DFT (PBEsol) gives tetragonal barium sulfate in I4$_1$/amd, No. 141 (remark: doubtful: two programs disagree under PBEsol) a theoretical energy band gap of 5.52 eV.
DFT (PBEsol) predicts that cubic ScZrW$_4$ in F$\bar{4}$3m, No. 216 (-2.25% isotropic strain within the (111) plane) (remark: without LO-TO splitting) has a maximum zone-center phonon frequency (no LO-TO splitting) of 278 cm⁻¹.
DFT (PBEsol) gives rhombohedral Mo$_4$Rh in R$\bar{3}$m, No. 166 a V/N of 15.1 Å^3/atom.
HISS gives cubic Mn$_6$InGaC$_2$ in Fm$\bar{3}$m, No. 225 (under uniaxial strain of -2% in the [001] direction) a net spin moment of 2.40 μB per atom.
SG4 predicts that LiCuS in F-43m has an E$_{form}$ of -0.70 eV/atom.
DFT (PBEsol) gives trigonal TaTiSn$_2$C$_4$ in P3m1, No. 156 a V/N of 14.7 Å^3/atom.
DFT (PBEsol) predicts that InGaAlP3 in Imm2 has a longitudinal acoustic velocity (polycrystalline average) of 5.920 km s⁻¹, a shear sound speed (polycrystalline) of 3.302 km s⁻¹ and a Θ$_D$ (elastic) of 391.3 K.
DFT (PBEsol) gives monoclinic HgAlGaSe$_2$ in C2/m, No. 12 a V/N of 26.5 Å^3/atom.
DFT (r2SCAN) predicts that tetragonal NaRbS in P4$_2$/mmc, No. 131 has an electron effective mass of 0.34 m_e.
DFT (r2SCAN) gives MoNi2Si2 in P4/mbm a unit cell dimension a of 6.733 Å, a c lattice constant of 2.611 Å, a ρ of 7.563 g/cc and a mean nearest-neighbour (NN) spacing of 2.404 Å.
MS1 gives Cu3In2 in P-3m1 a near-Fermi-level density of states (DOS, window half-width ≈ 0.2 eV) of 0.236 states/eV per atom.
hybrid DFT (HSE06) gives RbK2LaCl6 in R3 (+4.5% uniaxial strain along [0001]) a theoretical energy band gap of 6.64 eV.
DFT (PBEsol) gives triclinic La$_4$Se$_5$S in P$\bar{1}$, No. 2 a bulk modulus of 42 GPa.
vdW-DF3-opt2 predicts that cubic methane in I$\bar{4}$3m, No. 217 (under an applied pressure of 1.5 GPa) (remark: doubtful: the pseudopotential, basis or grid may have caused an error) has a lowest zone-centre optic mode frequency (negative when imaginary) of 231.7 cm⁻¹.
rev-vdW-DF2 gives tungstenite (tungsten disulfide) in P6$_3$/mmc, No. 194 (applied [11$\bar{2}$0]–[0001] shear of +2.25%) an elastic strain energy of 0.461 meV atom⁻¹ and a shear stress τ of 0.355 GPa.
Stillinger-Weber (force field) predicts that wurtzite zinc sulfide in P6$_3$mc, No. 186 (under uniaxial strain of +2.4% in the [11$\bar{2}$0] direction) has a V/N of 19.9 Å^3/atom. In the lab, unstrained ZnS (P63mc) shows a volume of 19.81 Å³/atom (diffraction).
DFT (r2SCAN) gives Ba2TlTaO6 in Fm-3m (on the lattice of Ra2TlTaO6) (remark: without LO-TO splitting) a maximum zone-center phonon frequency (no LO-TO splitting) of 773 cm⁻¹.
hybrid DFT (HSE06) gives monoclinic Rb$_4$HIBr$_2$ in P2/m, No. 10 (remark: doubtful) a harmonic mean of the directional hole effective masses of 6.312 m_e.
hybrid DFT (HSE06) predicts that orthorhombic RbLiBr$_2$ in Immm, No. 71 (+1.5% axial strain along [100] at fixed cross-section) has a theoretical lowest direct bandgap of 5.376 eV.
DFT (PBEsol) predicts that hexagonal HfPdIn in P6$_3$/mmc, No. 194 has a bulk modulus of 137 GPa.
HSE06+D3 predicts that orthorhombic H$_5$NBr$_2$ in Imm2, No. 44 has a theoretical lowest direct bandgap of 5.704 eV.
DFT (r2SCAN) predicts that Sr2CuGe in R3m (remark: doubtful) has an intraband plasma energy for polarisation parallel to the c axis of 0.653 eV and a bulk resistivity × MFP, c direction of 186.9 10⁻¹⁶ Ω m².
DFT (r2SCAN) predicts that triclinic Ag$_4$TeS$_7$ in P1, No. 1 (remark: without LO-TO splitting) has a maximum zone-center phonon frequency (no LO-TO splitting) of 445 cm⁻¹.
hybrid DFT (HSE06) predicts that monoclinic Mg$_4$TaNbN$_6$ in Cm, No. 8 (+1.6% isotropic strain within the (100) plane) has a theoretical lowest direct bandgap of 4.011 eV.